Calculated properties

formula & symmetry & case & observed & method & volume [Å³ per atom] \\
\hline
Sc$_5$GaTe$_4$ & I4/m, tetragonal & at p = 0.5 GPa & - & BEEF-vdW & 25 \\
Sn2Ge2SeTe3 & Cmmm & - & - & PBEsol & 27 \\
AuAgCu$_6$In$_4$ & P3m1, trigonal & - & - & PBEsol & 16 \\
Hf4GaO8 & F-43m & -0.5% biaxial strain in the (001) plane & - & HSE03 & 15 \\
RbLiIrCl6 & P-31m & - & - & r2SCAN & 26 \\
Fe$_2$NiAl$_2$B$_2$ & Cmmm, orthorhombic & - & - & SevenNet-l3i5 (machine-learned potential) & 10 \\
CoCuAl$_2$ & I4/mmm, tetragonal & - & - & PET-OMat-S (machine-learned potential) & 12 \\
Ti2Co3Ni2Al3 & P4mm & at 8 GPa & - & PBEsol & 12 \\
Cs$_3$NaTe$_4$ & Immm, orthorhombic & -1.6% strain applied along the [001] axis & - & HSE06 & 50 \\
NbPtAg3Pd & Pm & Pm order & - & PBEsol & 16 \\
BeCu$_2$GeS$_4$ & Fmm2, orthorhombic & - & - & HSE06 & 17 \\
β-quartz SiO$_2$ & - & - & volume 13.23 Å³/atom (diffraction) & non-SCC DFTB (tight binding) & 13 \\
Fe3Ge & Fm-3m & +1% uniaxial strain along [111] & unstrained Fe3Ge (P63/mmc): volume 12.21 Å³/atom (diffraction) & MACE-MPA-0 (machine-learned potential) & 12 \\
Zr$_3$In$_2$S$_6$ & C2/m, monoclinic & -0.75% equibiaxial strain in (010) & - & PBEsol & 22 \\
LaSc$_3$As$_4$ & Cmmm, orthorhombic & - & - & PET-OMat-S (machine-learned potential) & 23 \\
Ti2ZrSe5Te & P3m1 & +3% biaxial strain in the (0001) plane & - & rev-vdW-DF2 & 25 \\
Al$_5$P$_2$AsSb$_2$ & P1, triclinic & - & - & HSE06 & 24 \\
Ta$_2$Ge$_3$ & C2/m, monoclinic & - & - & PBEsol & 16 \\
PdAl$_2$ & Fm$\bar{3}$m, cubic & -1% equibiaxial strain in (110) & - & PBEsol & 17 \\
V$_2$Pd$_3$Pt$_3$ & Fmmm, orthorhombic & - & - & r2SCAN & 15 \\
SrPd$_2$ZnAl & I$\bar{4}$m2, tetragonal & - & - & LDA & 19 \\
ZnHgS$_2$ & P2$_1$/m, monoclinic & - & - & rev-vdW-DF2 & 24 \\
Nb$_2$Fe$_7$ & Fmmm, orthorhombic & - & - & PBEsol & 12 \\
MoVGaC & P-3m1 & - & - & PET-OMat-S (machine-learned potential) & 13 \\
La$_4$ZnCdAs$_8$ & I$\bar{4}$2m, tetragonal & - & - & PBEsol & 24 \\
C$_{10}$H$_5$F$_5$Fe & P2$_1$/m, monoclinic & at p = 3 GPa & C10H5F5Fe (P21/m) at ambient pressure: volume 10.81 Å³/atom (100 K, diffraction) & rVV10 & 9 \\
MoCu$_3$RuNi$_3$ & Cm, monoclinic & - & - & r2SCAN & 12 \\
Cs3SO4Br & P-43m & - & - & PBEsol & 30 \\
Ca2Au2AsSb & P3m1 & +1% biaxial strain in the (0001) plane & - & r2SCAN & 24 \\
Hg$_2$Zn$_3$Se$_3$Te$_2$ & Cm, monoclinic & - & - & Stillinger-Weber (force field) & 27 \\
Na$_2$PbBr$_4$ & C2/m, monoclinic & - & - & HSE06 & 34 \\
Gd2CN2O2 & P-3m1 & - & - & PBEsol & 14 \\